BiSCl in P3m1 was studied in rev-vdW-DF2, where its cell volume per atom equals 28.1 Å^3/atom. As measured, BiSCl (Pnma) has a volume of 25.79 Å³/atom (diffraction).
Within r²SCAN, PdSc2Si2 in C2/m, No. 12 (-1.2% strain applied along the [001] axis) is found to have a cell volume per atom of 17.2 Å^3/atom.
Within PET-OMat-S (machine-learned potential), Ga2CuHf6 in P-62m, No. 189 is found to have a cell volume per atom of 19.6 Å^3/atom.
C4Cl4S3 in P-1, No. 2 (biaxial ε∥ = +0.75%, (001) plane) was studied in r2SCAN+rVV10, where its cell volume per atom equals 20.6 Å^3/atom. As measured, unstrained C4Cl4S3 (P-1) has a volume of 21.18 Å³/atom (180 K, diffraction).
Within r²SCAN, Sc4Pd4SnPb in P4/mnc is found to have a cell volume per atom of 19.3 Å^3/atom.
Within r²SCAN, RhSr2RaO5 in Immm, No. 71 is found to have a cell volume per atom of 15.4 Å^3/atom.
Within r²SCAN, ZnSnEu3Te5 in R3m, No. 160 (under 1 GPa pressure) is found to have a cell volume per atom of 31.6 Å^3/atom.
Within EAM (force field), Ni3Co4 in I4/mmm, No. 139 is found to have a cell volume per atom of 11.0 Å^3/atom.
Within GGA-PBEsol, NiCo2Mo3Si3 in P3m1, No. 156 (-1% strain applied along the [1-100] axis) is found to have a cell volume per atom of 14.0 Å^3/atom.
Within r²SCAN, Ta5Nb3N6 in C2/m is found to have a cell volume per atom of 11.8 Å^3/atom.
Within GGA-PBEsol, Sn2TaHf3 in P-3m1, No. 164 is found to have a cell volume per atom of 20.1 Å^3/atom.
Within r2SCAN+D3(BJ), Pt4SnS7Se3 in P3m1, No. 156 (under 3 GPa pressure) is found to have a cell volume per atom of 18.7 Å^3/atom.
Within r2SCAN+D3(BJ), Ga5In3Se5S3 in P3m1, No. 156 (biaxial ε∥ = +1.5%, (0001) plane) is found to have a cell volume per atom of 25.6 Å^3/atom.
Fe5B2Pb in I4/mcm, No. 140 was studied in SevenNet-l3i5 (machine-learned potential), where its cell volume per atom equals 12.6 Å^3/atom.
VZnGa2 in I-4m2 (+2.4% uniaxial strain along [001]) was studied in r²SCAN, where its cell volume per atom equals 14.5 Å^3/atom.
Cd4S2SeTe in P3m1, No. 156 was studied in Stillinger-Weber (force field), where its cell volume per atom equals 27.6 Å^3/atom.